Computed values

Formula	Symmetry	Case	Theory	Remark	Result	lab value
wurtzite GaP	P63mc	+1.5% shear strain between [1-100] and [0001]	GFN1-xTB (tight binding)	-	energy difference ΔE with respect to the unstrained lattice 0.504 meV atom⁻¹; τ 0.484 GPa	-
Fe5Zn	Cmmm	-	MACE-MPA-0 (machine-learned potential)	-	compression modulus 173 GPa	-
MoW6Al	P4/mmm	-	EAM (force field)	without LO-TO splitting	ω_max(Γ) 306 cm^-1	-
Mg2SnSiN4	I-4	-3% biaxial strain in the (001) plane	GGA-PBEsol	without LO-TO splitting	ω_max(Γ) 784 cm^-1	-
B1 CrC	-	-	r²SCAN	-	average DOS within approximately ±0.2 eV of the Fermi level 0.464 states/eV per atom; ⟨v_F⟩ 2.606 10⁵ m/s; spin polarization near the Fermi level 75.24 %; largest local spin magnetic moment μ_spin 2.201 μ_B	-
Cu3Pt3NiSn	Amm2	-	SevenNet-l3i5 (machine-learned potential)	-	E_form -0.19 eV/atom	-
rock-salt LaP	Fm-3m	-	GGA-PBEsol	-	atomic volume 26.7 Å³ per atom	volume 27.34 Å³/atom (diffraction)
CaTeSe2	P4mm	-	PET-OMat-S (machine-learned potential)	-	elastic tensor component C11 57.86 GPa; elastic tensor component C12 79.46 GPa; elastic tensor component C13 9.11 GPa; elastic tensor component C33 62.36 GPa; elastic tensor component C44 -1.94 GPa	-
MnAl2Ge	Cmcm	-	GGA-PBEsol	-	net magnetic moment μ 0.10 μB/atom	-
MnIrCoAl	P42/mmc	-	r²SCAN	-	net magnetic moment μ 1.02 μB/atom	-
WTaPd4	P4/mmm	-	PET-OMat-S (machine-learned potential)	-	wavenumber of the lowest-lying optical phonon at the Brillouin zone centre (negative if imaginary) 58.13 cm^-1	-
Pt2RuAl4	R3m	-	DFT-LDA	-	calculated electronic band gap 0.00 eV	-
HfCoGa2	Cmcm	-1% biaxial strain in the (100) plane	vdW-DF	-	average DOS within approximately ±0.2 eV of the Fermi level 0.463 states/eV per atom	-
Sn3Ge12Si	R3m	-	SevenNet-l3i5 (machine-learned potential)	-	elastic tensor component C44 19.96 GPa; ν_H 0.326; Vickers hardness (empirical model) 3.259 GPa; longitudinal wave velocity of the polycrystalline aggregate 4.042 km/s; v_t (polycrystal) 2.055 km/s; elastic Debye temperature θ_D 232.9 K	-
Sc2CuAgO4	C2/m	at 4.5 GPa	GGA-PBEsol	-	atomic volume 12.7 Å³ per atom	-
TiSi2O6	C2	-	GGA-PBEsol	-	direction-averaged hole mass m_h (harmonic mean) 2.732 m₀	-